SevenNet-0 (machine-learned potential) predicts that ZrTa5 (Cmmm) (remark: without LO-TO splitting) has a highest Γ-point phonon frequency of 149 cm-1.

DFT-PBEsol predicts that BeAg₂SiTe₄ (I4̄) (remark: without LO-TO splitting) has a highest Γ-point phonon frequency of 445 cm-1.

DFT-PBEsol gives LaTaNbIr2 (I-4m2) (remark: without LO-TO splitting) a highest Γ-point phonon frequency of 228 cm-1.

rVV10 gives SOCl2 (P21/m) (at 2 GPa) (remark: without LO-TO splitting) a highest Γ-point phonon frequency of 1176 cm-1.

hybrid DFT (HSE06) predicts that SrCaNi₂Zn (Imm2) (in the unit cell of SrCaPd₂Zn) (remark: without LO-TO splitting) has a highest Γ-point phonon frequency of 195 cm-1.

DFT-PBEsol predicts that LiSe (P-1) (remark: without LO-TO splitting) has a highest Γ-point phonon frequency of 355 cm-1.

DFT-PBEsol predicts that Pb₂Fe₂OS₂F₂ (I4/mmm) (at 6 gigapascals) (remark: without LO-TO splitting) has a highest Γ-point phonon frequency of 580 cm-1.

hybrid DFT (HSE06) predicts that BiMoN3 (Cmcm) (-3% biaxial strain in the (001) plane, other dimensions held) (remark: without LO-TO splitting) has a highest Γ-point phonon frequency of 942 cm-1.

DFT (r2SCAN) gives CsRbS (P4₂/mmc) (remark: without LO-TO splitting) a highest Γ-point phonon frequency of 177 cm-1.

PET-OMAD-S (machine-learned potential) gives TaNb₄ (I4/mmm) (remark: without LO-TO splitting) a highest Γ-point phonon frequency of 197 cm-1.

DFT-PBEsol gives Al₂PAs (Pmc2₁) (remark: without LO-TO splitting) a highest Γ-point phonon frequency of 422 cm-1.

DFT-PBEsol gives CdSnGeZnO₄ (Pm) (applied [010]–[001] shear of +1.5%) (remark: without LO-TO splitting) a highest Γ-point phonon frequency of 590 cm-1.

PET-OMat-S (machine-learned potential) gives In₂SiBi₂ (C2/m) (remark: without LO-TO splitting) a highest Γ-point phonon frequency of 180 cm-1.

r²SCAN+D3(BJ) predicts that AuYTe2 (R3m) (on the lattice of AgYTe2) (remark: without LO-TO splitting) has a highest Γ-point phonon frequency of 219 cm-1.

DFT-PBEsol predicts that Mg₃BeN₂O (P4/mmm) (remark: without LO-TO splitting) has a highest Γ-point phonon frequency of 1280 cm-1.

PET-MAD-S 1.6 (machine-learned potential) gives Rb₂Na₂HgAs₂ (R3̄m) (in the unit cell of K₂Na₂HgAs₂) (remark: without LO-TO splitting) a highest Γ-point phonon frequency of 260 cm-1.

DFT-PBEsol predicts that MgRhZn (Amm2) (+3% biaxial strain in the (100) plane, other dimensions held) (remark: without LO-TO splitting) has a highest Γ-point phonon frequency of 316 cm-1.

DFT (r2SCAN) predicts that BaSi2 (P6/mmm) (remark: without LO-TO splitting) has a highest Γ-point phonon frequency of 428 cm-1. Measurements on BaSi2 (orthorhombic, Pnma) find a highest zone-centre phonon of 486 cm⁻¹ (film, Raman microscopy).

PET-OMat-S (machine-learned potential) predicts that In3PAs2 (Cmc21) (remark: without LO-TO splitting) has a highest Γ-point phonon frequency of 299 cm-1.

DFT-PBEsol gives MgAuZn₂Se₄ (I4̄2m) (biaxial ε∥ = +1.2%, (001) plane) (remark: without LO-TO splitting) a highest Γ-point phonon frequency of 280 cm-1.

r²SCAN+D3(BJ) predicts that OsO4 (I-42m) (at 8 GPa) (remark: without LO-TO splitting) has a highest Γ-point phonon frequency of 1041 cm-1.

r²SCAN+D3(BJ) gives BiAsSe₃ (R3m) (at 3 gigapascals) (remark: without LO-TO splitting) a highest Γ-point phonon frequency of 228 cm-1.

MACE-MPA-0 (machine-learned potential) gives Hf2MoAu (Fm-3m) (remark: without LO-TO splitting) a highest Γ-point phonon frequency of 159 cm-1.

SevenNet-l3i5 (machine-learned potential) predicts that Na₂SnTeO₆ (R3) (remark: without LO-TO splitting) has a highest Γ-point phonon frequency of 645 cm-1.

DFT (r2SCAN) predicts that In₂Al₄P₅As (P3m1) (in the unit cell of Ga₂Al₄P₅As) (remark: without LO-TO splitting) has a highest Γ-point phonon frequency of 510 cm-1.

DFT-PBEsol predicts that Zr₄S₇Te (R3m) (in the unit cell of Sn₄S₇Te) (remark: without LO-TO splitting) has a highest Γ-point phonon frequency of 314 cm-1.

PET-OMAD-S (machine-learned potential) predicts that CaMgPd₂Si₂ (P3̄m1) (remark: without LO-TO splitting) has a highest Γ-point phonon frequency of 323 cm-1.

DFT (r2SCAN) gives Hg3SnS2Te2 (P3m1) (at 6 GPa) (remark: without LO-TO splitting) a highest Γ-point phonon frequency of 268 cm-1.

DFT (LDA) predicts that BaIrF₆ (barium hexafluoroiridate(IV)) (R3̄m) (remark: without LO-TO splitting) has a highest Γ-point phonon frequency of 652 cm-1.

PET-OMat-S (machine-learned potential) gives LiICl₂ (R3̄m) (remark: without LO-TO splitting) a highest Γ-point phonon frequency of 497 cm-1.

PET-OMat-S (machine-learned potential) predicts that Ca₂ZnPtN (P4/mmm) (remark: without LO-TO splitting) has a highest Γ-point phonon frequency of 596 cm-1.

HSE06+D3 predicts that AgH₄MoNS₄ (I4̄) (remark: without LO-TO splitting) has a highest Γ-point phonon frequency of 3410 cm-1.